Simulation summary

With PBEsol+SOC, we obtain for SnNiO3 in R-3, #148 a maximum local spin moment of 1.554 Bohr magnetons and a largest single-atom μ_orb (magnitude) of 0.153 Bohr magnetons. With r²SCAN+D3(BJ), we obtain for ordered Ga0.5Al0.5S in P-6m2, #187 a lowest optical phonon frequency at Γ (imaginary shown as negative) of 25.32 cm^-1. With HSE06, we obtain for Cu3Mg2Sb in R-3m, #166 a D(E) averaged from about 0.2 eV below to about 0.2 eV above E_F of 0.248 states/eV per atom. With PBEsol, we obtain for Hg4CdSTe4 in Imm2, #44 (remark: without LO-TO splitting) a highest phonon wavenumber at q = 0 (without LO–TO splitting) of 230 cm^-1. With HSE06, we obtain for CuGePSe in R3m, #160 an E_f of -0.22 eV/atom. Calculations on P2S3 in P-1, #2 (fixed As2S3 cell) with r²SCAN+D3(BJ) yield a maximum phonon frequency at Γ (simulation cell) of 485.7 cm^-1. With PBEsol, we obtain for ordered Cs1.5Rb0.5Te in P-4m2, #115 ((001) biaxial strain, ε = +1.5%) (remark: without LO-TO splitting) a highest phonon wavenumber at q = 0 (without LO–TO splitting) of 77 cm^-1. With MS0, we obtain for PbSn3Co2 in Fmm2, #42 a mean atomic volume of 18.2 A^3/atom. With r²SCAN, we obtain for OsSrBaH6 in F-43m, #216 a mean atomic volume of 13.5 A^3/atom. With MS0, we obtain for CuAg2SbTe4 in Cmmm a calculated band gap E_g of 0.00 eV. With LDA, we obtain for Al5Pt in P-3m1, #164 a lowest optical phonon frequency at Γ (imaginary shown as negative) of 72.18 cm^-1. With r²SCAN, we obtain for Ruddlesden-Popper Sr2TiO4 in I4/mmm (+1.5% shear strain between [100] and [001]) (remark: without LO-TO splitting) a highest phonon wavenumber at q = 0 (without LO–TO splitting) of 565 cm^-1. In the lab, unstrained Sr2TiO4 (I4/mmm) shows a highest zone-centre phonon of 578 cm⁻¹ (powder, Raman). With PBEsol, we obtain for Mo3Nb3Pt2 in R32 (remark: doubtful) an electron-phonon resistivity at 300 K of 188.6 μΩ·cm. With r²SCAN+D4, we obtain for CuLu3O6 in P-1, #2 (remark: doubtful) an average ε_∞ of 5.930 and a n_∞ (orientational average) of 2.435. With r²SCAN+SOC, we obtain for BiIn3Te4 in I4/mmm, #139 a calculated band gap E_g of 0.00 eV. With r²SCAN, we obtain for Rh2Nb in P63/mmc, #194 a ρλ along the c-axis of 6.481 10⁻¹⁶ Ω m². With LDA, we obtain for ScTiV2P2 in I4mm a D(E) averaged from about 0.2 eV below to about 0.2 eV above E_F of 0.399 states/eV per atom. Calculations on YInSc2N4 in Cmmm, #65 with HSE06 yield a calculated minimum vertical band gap of 1.833 eV. With HSE06, we obtain for rhombohedral TiBaO3 a calculated minimum vertical band gap of 4.347 eV. In the lab, TiBaO3 (tetragonal, P4mm) shows a smallest direct gap of 3.05 eV (single crystal, 298 K, from k^2 extrapolation, optical absorption edge). Calculations on Bi3Li12Sb in Pm-3m, #221 with PBEsol+D3(BJ) (remark: doubtful: it includes the strain energy of another functional's geometry) yield an energy relative to the composition-weighted average of Li3Sb and Li3Bi in their Fm-3m forms of -0.090 meV per atom. With PET-OMat-S (machine-learned potential), we obtain for InGaSSe in R3m, #160 (remark: without LO-TO splitting) a highest phonon wavenumber at q = 0 (without LO–TO splitting) of 269 cm^-1. Calculations on Heusler GaMnCo2 in Fm-3m, #225 (uniaxially strained by +3% along [111]) with LAK yield a total magnetic moment per atom of 1.36 μB/atom. Measurements on unstrained GaMnCo2 (L21 full Heusler (Cu2MnAl type), Fm-3m) find a saturation moment per atom of 1.012 μB (magnetometry). With r²SCAN, we obtain for Sn2La in Fd-3m, #227 (fixed LaIn2 cell) a D(E) averaged from about 0.2 eV below to about 0.2 eV above E_F of 0.700 states/eV per atom, a directionally averaged bare plasma frequency of 5.018 eV and a ρ × λ (directional average) of 13.29 10⁻¹⁶ Ω m². With TM, we obtain for Hf4RhZn in P4/mmm a mean atomic volume of 18.7 A^3/atom.